Computed values

[GGA-PBE] rhombohedral Gd2RhPd3Sn2 [No. 160]: ρ_calc = 10.25 g/cm^3, energy relative to competing phases = 36 meV per atom, E_coh = 4.61 eV per atom, D(EF) = 0.51 per eV per atom
[r²SCAN] hexagonal YbZnPb [No. 186]: bulk modulus B0 = 52 GPa
[r²SCAN] tetragonal Cu2Al3AsSe4 [No. 115]: formation energy = -0.7 eV per atom
[DD-r²SCANH with spin-orbit coupling] orthorhombic CsGeCl3 [No. 36]: DD-r²SCANH direct–fundamental gap difference Eg,dir − Eg = 0.07 eV
[r²SCAN] ScCoNi4 [F-43m]: ρ_calc = 7.63 g/cm^3, E_coh = 4.77 eV per atom, D(EF) = 0.782 per eV per atom
[GGA-PBE] cubic NpOs2 [No. 227]: magnetic moment per atom = 0.0 μB per atom [lab value: saturation moment per atom = 0.1467 μB (bulk magnetization)]
[GGA-PBE] hexagonal YPt2Sn [No. 194]: computed band gap = 0.0 eV
[r²SCAN] C1b MnPdSb: ρ_calc = 7.62 g/cm^3, energy relative to competing phases = 242 meV per atom, E_coh = 3.53 eV per atom, D(EF) = 0.36 per eV per atom
[GGA-PBE] cubic MgAgSn [No. 216]: formation energy = -0.2 eV per atom
[PBEsol+DMFT at 600 K, paramagnetic] triclinic Hg2FeWO6 [No. 2], double counting: following, kelvin: 600: DMFT bandgap Eg in the PM phase = 0.9 eV, largest PM-state long-lived site magnetic moment along one axis calculated with DMFT = 3.8 μB, largest DMFT instantaneous on-site magnetic moment (z component) = 3.87 μB
[r²SCAN] hexagonal Sc2Zr3Pt3 [No. 193]: ρ_calc = 10.08 g/cm^3, energy relative to competing phases = 67 meV per atom, E_coh = 6.24 eV per atom, D(EF) = 0.81 per eV per atom
[r²SCAN+U] rhombohedral CaNiF6 [No. 148]: atomic volume = 13 A^3/atom
[r²SCAN+U] monoclinic MnAlCl5 [No. 15]: ρ_calc = 2.27 g/cm^3, energy relative to competing phases = 20 meV per atom
[r²SCAN+rVV10] monoclinic SOF4 [No. 15]: modulus of rigidity = 21 GPa, Young's modulus = 52 GPa
[r²SCAN+U fit to orders] γ-Ni2SiO4, transition: Néel: Curie–Weiss temperature ΘCW from exchange parameters fitted to magnetic orderings = 11 K
[r²SCAN+rVV10] rhombohedral NiVCl6 [No. 148]: magnetic moment per atom = 0.0 μB per atom
[HSE] trigonal Li2HfI6 [No. 162]: computed direct gap Eg^dir = 2.79 eV
[r²SCAN] orthorhombic Ce3B2N4 [No. 71]: maximum local moment m_max = 0.81 μB, volume magnetization μ0M = 0.21 T, absolute spin polarisation at the Fermi level = 66 %, energy of the lowest non-ferromagnetic order relative to the ferromagnetic state = 1 meV per magnetic atom
[r²SCAN] Mn8Zn5Al3 [I4/mmm]: formation energy = -0.2 eV per atom
[HSE] rhombohedral Li7N2F [No. 160]: computed direct gap Eg^dir = 1.61 eV, ρ_calc = 1.63 g/cm^3, energy relative to competing phases = 101 meV per atom
[HSE] hexagonal Ga2TiBr6 [No. 186]: computed band gap = 2.3 eV
[HSE] orthorhombic Ag5AsS4Br2 [No. 38]: computed band gap = 1.9 eV
[GGA-PBE] layered antiperovskite Na4OI2: bulk modulus B0 = 20 GPa [lab value: bulk modulus = 52 GPa (tetragonal)]
[GGA-PBE] orthorhombic Li2SrTiSe4 [No. 70], nonmagnetic calculation: formation energy = -1.4 eV per atom